First-principles data

## diamond cubic Si (Fd-3m)
revTPSS results
volume per atom: 20.1 A^3/atom
experiment: volume = 20.02 Å³/atom (diffraction)